B2 YZn by PBEsol -> C44 47.39 GPa, Poisson's ratio ν_H in the Hill approximation 0.276, longitudinal sound velocity v_l (polycrystalline) 4.399 km/s, isotropic aggregate V_S 2.447 km/s, Debye temperature derived from elastic moduli 290.6 K [observed: C44 = 47.3 GPa (single crystal, single-crystal measurement), Debye temperature = 307 K (from the elastic constants, on a single crystal)]
Mg2CaSn2S5 (space group No. 139) by SevenNet-0 (machine-learned potential) -> C44 8.94 GPa, Poisson's ratio ν_H in the Hill approximation 0.355, longitudinal sound velocity v_l (polycrystalline) 4.722 km/s, isotropic aggregate V_S 2.237 km/s, Debye temperature derived from elastic moduli 265.8 K
Rh3Ge (space group No. 221) by LDA -> C44 126.7 GPa, Poisson's ratio ν_H in the Hill approximation 0.374, longitudinal sound velocity v_l (polycrystalline) 5.592 km/s, isotropic aggregate V_S 2.506 km/s, Debye temperature derived from elastic moduli 354.1 K
HfGeO4 (space group No. 113) by SevenNet-0 (machine-learned potential) -> C44 96.14 GPa, Poisson's ratio ν_H in the Hill approximation 0.283, longitudinal sound velocity v_l (polycrystalline) 6.531 km/s, isotropic aggregate V_S 3.593 km/s, Debye temperature derived from elastic moduli 532.3 K
HfTiTaN3 (space group No. 156) by PET-MAD-S 1.6 (machine-learned potential) -> C44 175.6 GPa, Poisson's ratio ν_H in the Hill approximation 0.285, longitudinal sound velocity v_l (polycrystalline) 5.841 km/s, isotropic aggregate V_S 3.204 km/s, Debye temperature derived from elastic moduli 483.6 K
Rh (space group Fm-3m) by PBEsol -> C44 213.3 GPa, Poisson's ratio ν_H in the Hill approximation 0.253, longitudinal sound velocity v_l (polycrystalline) 6.475 km/s, isotropic aggregate V_S 3.722 km/s, Debye temperature derived from elastic moduli 516.9 K [observed: C44 = 184 GPa (fcc, 300 K), Poisson's ratio = 0.26 (polycrystal, 295 K), longitudinal speed of sound = 6.19 km/s, transverse speed of sound = 3470 m/s, Debye temperature = 480 K (compiled low-temperature limit)]
Pt by r2SCAN -> C44 57.97 GPa [observed: C44 = 76.5 GPa (single crystal, 300 K)]
PtNiAl4 (space group No. 97) by MACE-MPA-0 (machine-learned potential) -> C44 42.19 GPa, Poisson's ratio ν_H in the Hill approximation 0.329, longitudinal sound velocity v_l (polycrystalline) 5.594 km/s, isotropic aggregate V_S 2.825 km/s, Debye temperature derived from elastic moduli 380.5 K